Experiment gives Ba2OTe (P4/nmm) a volume of 31.49 Å³/atom (200 K, diffraction). At the SevenNet-0 (machine-learned potential) level, Ba₂OTe (R3̄m, no. 166) shows a V/N of 32 A^3/atom.
At the PBEsol+D3(BJ) level, Mg₂SiGeN₄ (Pc, no. 7) (+1.5% biaxial strain in the (010) plane) shows a theoretical direct gap Eg,dir of 3.511 eV.